First-principles data

[B3PW91] Al₃As₂Sb (P3m1), -4.5% biaxial strain in the (0001) plane, other dimensions held: calculated smallest direct gap = 2.017 eV
[GGA-PBEsol] ordered Cd₀.₈Zn₀.₂Te (Cm), -0.5% biaxial strain in the (001) plane: calculated smallest direct gap = 0.739 eV [observed: unstrained Cd0.8Zn0.2Te (alloy, F-43m): band gap 1.57 eV (300 K, optical transmission cut-on)]
[HSE06@PBE] CaO₆PbSn₂ (P4/mmm): calculated smallest direct gap = 4.401 eV
[r²SCAN] ordered Cs₀.₅Li₀.₅Ta₀.₅Nb₀.₅O₃ (R3m): calculated smallest direct gap = 3.159 eV
[PBE+D3] K5RbS6 (Amm2), -4.5% biaxial strain in the (100) plane, other dimensions held: calculated smallest direct gap = 1.658 eV
[HSE06@PBE] BaSrCa2Sn2 (Pmn21) (remark: doubtful: the step to a band edge, which was taken from another method's bands, may not hold here): calculated smallest direct gap = 0.567 eV
[HSE06@PBE] willemite-II silicon nitride, -1% uniaxial strain along [111]: calculated smallest direct gap = 5.659 eV [observed: unstrained Si3N4 (cubic spinel, Fd-3m): band gap 4.8 eV (powder, soft X-ray absorption and emission spectroscopy)]
[HSE06@PBE] AsGa₂InP₂ (Imm2): calculated smallest direct gap = 1.161 eV